Simulation summary

With SevenNet-0 (machine-learned potential), we obtain for Ag5Au3(100) surface (space group #119) (d_slab = 6.1 Å) a surface energy of 0.89 J m⁻².

With rVV10, we obtain for a sheet of Bi2S2Te (space group #166) (3 ML) a calculated band-gap energy of 0.93 eV.

Calculations on NbS (space group P-3m1) with GFN1-xTB (tight binding) yield a density of states within about 0.4 eV of the Fermi energy of 1.749 states/eV per atom.

With DFT-HSE06, we obtain for CoNi3(100) surface (space group #44) (d_slab = 6.1 Å) (remark: doubtful: the run may have ended in a false, metastable or unconverged electronic or spin state) a magnetic moment of 1.16 μB per atom.

With DFT-r2SCAN, we obtain for a neutral N vacancy (site 1 of 3) in Ga6N5P (space group R3) (24-atom cell) an average outward displacement of the defect's nearest neighbors of -0.014 Å and a maximum atomic displacement in the host lattice of 0.267 Å.

Calculations on the (010) surface of Zr2ZnAl (space group Amm2) (6.7 Å film) with DFT-r2SCAN yield a density of states within about 0.2 eV of the Fermi energy of 0.862 states/eV per atom.

Calculations on Ca2Zn2S3O (space group Pmm2) with DFT-PBEsol yield a mean S–neighbor distance (6 nearest neighbors) of 2.659 Å.

Calculations on Cl6InK4Tl (space group #12) with DFT (LDA) yield a mean atomic volume of 28.9 Å3/atom.

With DFT-r2SCAN, we obtain for InN3ScY(100) surface (space group #129) (d_slab = 5.0 Å) a WF of 3.73 eV.

With mBEEF, we obtain for substitutional Cl on the Te site (Cl(Te)) in AgInSnTe4 (space group #82) (1 out of 20) (remark: doubtful: a missing or small moment may come from starting with too little spin, or none) a calculated maximum gap around the Fermi energy of 0.580 eV and a calculated occupied-unoccupied gap of 0.000 eV.

Calculations on a neutral Zn-on-Ag antisite (site 1 of 7) in AuAg14Zn (space group Amm2) (32-atom cell) with vdW-DF2 yield a density of states within about 0.4 eV of the Fermi energy of 0.257 states/eV per atom.

Calculations on a (11-20) film of AgCu2Ru (approximately 8 Å thick, with Mg on the outermost Ag sites) with DFT-r2SCAN yield a density of states within about 0.2 eV of the Fermi energy of 0.623 states/eV per atom, a spin polarization around the Fermi energy of 0.33 % and a largest local magnetic moment (spin contribution) of 0.990 μ_B.

Calculations on Hf2Fe2IrRhAlIn (space group I212121) with N12 yield a formation enthalpy of -0.65 eV/atom.

With DFT-r2SCAN, we obtain for substitutional Rh on the Fe site (Rh(Fe)) in Fe2O9Sr3Zr (space group #164) (1 out of 6) a lattice parameter a of 5.557 Å, a unit-cell parameter c of 6.828 Å, an avg. dopant–NN distance (6 neighbors) of 1.994 Å and a per-atom volume change ΔV/V0 of 0.073 %.

Calculations on substitutional Cd on the Ga site (Cd(Ga)) in Au9BiGa2 (space group #191) (1 out of 6) with DFT-HSE06 (remark: doubtful: it relaxed to a cell whose proportions differ from the given one's by over 8%) yield a density of states within about 0.4 eV of the Fermi energy of 0.243 states/eV per atom.

Calculations on a neutral P-site vacancy (V(P)) (site 4 of 4) in AlIn6P7 (space group #8) (simulation box of 28 atoms) with TASK yield a total spin moment ms of the cell of 0.926 μ_B and a largest local magnetic moment (spin contribution) of 0.099 μ_B.

With DFT-HSE06, we obtain for substitutional Mn on the Mg site (Mn(Mg)) in chalcopyrite As2MgSi (space group #122) (1 out of 10) a calculated maximum gap around the Fermi energy of 1.690 eV, a calculated occupied-unoccupied gap of 1.690 eV, a total spin moment ms of the cell of 5 μ_B and a largest local magnetic moment (spin contribution) of 4.515 μ_B. When undoped As2MgSi (I-42d) is measured, the band gap is 1.83 eV.

Calculations on a neutral Cs-site vacancy (V(Cs)) in CCsO3 (space group #167) (40-atom supercell, elemental reference states) with DFT (LDA) (remark: doubtful: it includes the strain energy of another functional's geometry) yield an E_f of 4.31 eV.

With DFT-PBEsol, we obtain for substitutional Sb on the Cu site (Sb(Cu)) in AlCuPt2 (space group #123) (1 out of 8) a density of states within about 0.4 eV of the Fermi energy of 0.281 states/eV per atom.

With DFT-HSE06, we obtain for substitutional Co on the Os site (Co(Os)) in α-OsP4 (1 out of 6) (remark: doubtful) a total spin moment ms of the cell of 0.000 μ_B and a largest local magnetic moment (spin contribution) of 0.010 μ_B.

Calculations on substitutional Y on the Ta site (Y(Ta)) in β-NOTa (1 out of 8) with r2SCAN+D3(BJ) yield an energy of substitution of 2.11 eV.

Calculations on AsGeW (space group #12) with DFT-r2SCAN yield a mean atomic volume of 16.9 Å3/atom.

With BEEF-vdW, we obtain for a sheet of Zr2NbSe6 (space group C2/m) (2 layers) a WF of 5.40 eV.

With r2SCAN+SOC, we obtain for the (10-10) surface of HfPdAs (space group P-62m) (17.2 Å film) a density of states within about 0.2 eV of the Fermi energy of 0.592 states/eV per atom.